Computed values

Within rev-vdW-DF2, H4SnN2F2 (C2/m) (+2.25% shear strain between [001] and [010]) is found to have an energy relative to the unstrained cell of 0.072 meV/atom and a shear stress of 0.098 GPa. Within SevenNet-0 (machine-learned potential), Sr2NF (R-3m) is found to have a volume of 19.4 Å³/atom. Within PBE, hexagonal Co2 Ge1 Pb1 Pt2 (P-6m2) is found to have a magnetic moment of 0.49 μB/atom. Within PET-OMat-S (machine-learned potential), rhombohedral Cd1 Pb1 Se2 (R3m) is found to have a volume of 34.6 Å³/atom. A two-dimensional (2D) nanosheet of indium(II) sulfide (+0.75% in-plane uniaxial strain perpendicular to the shortest lattice vector) was studied in PBE, where its ionization potential equals 6.32 eV. Within GW (G₀W₀@PBE), tetragonal S4 Sn1 Ti1 (I-4) (under uniaxial strain of +1.5% in the [001] direction) is found to have a calculated smallest direct gap of 2.353 eV. Within GFN1-xTB (tight binding), trigonal Al1 As3 Ga1 In1 (P3m1) (remark: without LO-TO splitting) is found to have a highest zone-center phonon of 341 cm-1. Within r2SCAN, hexagonal chromium disilicide (remark: without LO-TO splitting) is found to have a highest zone-center phonon of 491 cm-1. When it is measured, the highest zone-centre phonon is 456 cm⁻¹ (the highest Raman-active mode, at 295 K, by Raman spectroscopy, on a single crystal).